We ran DFT-r2SCAN on orthorhombic intermetallic Ta$_{3}$Al$_{2}$ [No. 65] and found that its volume is 16.9 Å³ per atom.
We ran DFT-r2SCAN on tetragonal intermetallic NbZn$_{2}$Ga [No. 131] and found that its volume is 15.0 Å³ per atom.
We ran DFT-r2SCAN on tetragonal Sc$_{3}$Ge$_{2}$Se$_{3}$ [No. 139] and found that its volume is 20.7 Å³ per atom.
We ran DFT-r2SCAN on orthorhombic RbKHfTaON$_{3}$ [No. 61] and found that its volume is 19.0 Å³ per atom.
We ran DFT-r2SCAN on monoclinic Y$_{2}$MoO$_{6}$ (yttrium molybdenum oxide) [No. 15] and found that its volume is 12.8 Å³ per atom. Measurements on it find a volume of 12.70 Å³/atom (diffraction).
We ran DFT-r2SCAN on tetragonal intermetallic Mn$_{2}$Fe$_{3}$Co$_{4}$ [No. 139] and found that its volume is 11.8 Å³ per atom.
When cuprite (Cu$_{2}$O) is calculated with DFT-r2SCAN, the volume is 12.8 Å³ per atom. Measurements on it find a volume of 12.96 Å³/atom (diffraction).
We ran DFT-r2SCAN on trigonal LiVFe$_{2}$Si$_{2}$ (lithium vanadium iron silicide) [No. 164] and found that its volume is 11.6 Å³ per atom.